Crystal	Symmetry	Case	measured	Method	V/N [Å³/atom]
Se3TeZn4	Cm, no. 8	+1% [010] uniaxial strain	-	Stillinger-Weber (force field)	24
Mg2GaAl3O8	Cm	-	-	GGA-PBEsol	10
cubic I3KSn	-	-	-	PET-OMat-S (machine-learned potential)	49
Mg2O3Zn	P-3m1, no. 164	+2% (0001) biaxial strain	-	rigid-ion Morse (force field)	11
Se6Sn2Ti	R-3, no. 148	-0.5% (0001) biaxial strain	-	vdW-DF2	28
LaP5Y4	R-3m, no. 166	-	-	SevenNet-0 (machine-learned potential)	24
MnFeC2O6	R-3	+1.5% biaxial strain in the (0001) plane	-	PET-OMat-S (machine-learned potential)	11
MgInAlO4	R3m	-0.8% biaxial strain in the (0001) plane	-	GGA-PBEsol	11
As2Se3	C2/m, no. 12	+4.5% (100) biaxial strain	unstrained As2Se3 (C2/m): volume 23.13 Å³/atom (diffraction)	PBE+D3(BJ)	24
PdAu	R-3m	+1.5% biaxial strain in the (0001) plane	-	revPBE	17
AgLaNb2O7	I-4m2, no. 119	pressurized to 5 GPa	AgLaNb2O7 (I41/acd) at ambient pressure: volume 14.63 Å³/atom (diffraction)	PET-MAD-S 1.6 (machine-learned potential)	14
NaGaSeTe	P-6m2	-	-	PBE+D3(BJ)	30